Simulation summary

CaLa2Ga (No. 99) by DFT (r2SCAN) => density 4.929 g/cm³, mean distance to the nearest neighbour 3.298 Å, lattice constant a 3.644 Å, lattice constant c 9.834 Å, mean distance from the Ga site to its 8 nearest neighbours 3.190 Å
Sr2GaNbO6 (No. 87) by DFT (PBEsol) => density 5.916 g/cm³, mean distance to the nearest neighbour 2.103 Å, lattice constant a 5.544 Å, lattice constant c 7.924 Å, mean distance from the Ga site to its 6 nearest neighbours 1.981 Å [experiment: a = 5.575 Å (X-ray powder diffraction)]
Sc3Se2S (No. 63) by DFT (r2SCAN) => density 4.550 g/cm³, mean distance to the nearest neighbour 2.666 Å, lattice constant a 11.27 Å, lattice constant b 6.474 Å, lattice constant c 6.502 Å, mean distance from S to its 6 nearest neighbours 2.644 Å
Cu2AlGaO4 (No. 187), 2 + 2 superlattice by DFT (r2SCAN) => density 5.723 g/cm³, mean distance to the nearest neighbour 1.883 Å, lattice constant a 2.908 Å, lattice constant c 22.81 Å, mean distance from Al to its 6 nearest neighbours 1.927 Å, mean distance from Ga to its 6 nearest neighbours 1.971 Å
ZrTiAu8 (No. 83) by DFT (r2SCAN) => density 16.27 g/cm³, mean distance to the nearest neighbour 2.843 Å, lattice constant a 6.587 Å, lattice constant c 4.033 Å, mean distance from Ti to its 12 nearest neighbours 2.874 Å, mean distance from Zr to its 12 nearest neighbours 2.925 Å
V4FeMo3 (Fmmm) by DFT (r2SCAN) => density 8.303 g/cm³, mean distance to the nearest neighbour 2.579 Å, lattice constant a 6.025 Å, lattice constant b 8.371 Å, lattice constant c 8.683 Å, mean distance from the Fe site to its 8 nearest neighbours 2.610 Å
LiAlSe2 (No. 122) by DFT (r2SCAN) => density 3.434 g/cm³, mean distance to the nearest neighbour 2.436 Å, lattice constant a 5.870 Å, lattice constant c 10.77 Å, mean distance from the Li site to its 4 nearest neighbours 2.557 Å
BaLaMnO4 (I4mm) by DFT (r2SCAN) => density 6.526 g/cm³, mean distance to the nearest neighbour 2.168 Å, lattice constant a 3.905 Å, lattice constant c 13.19 Å, mean distance from the Mn site to its 5 nearest neighbours 1.972 Å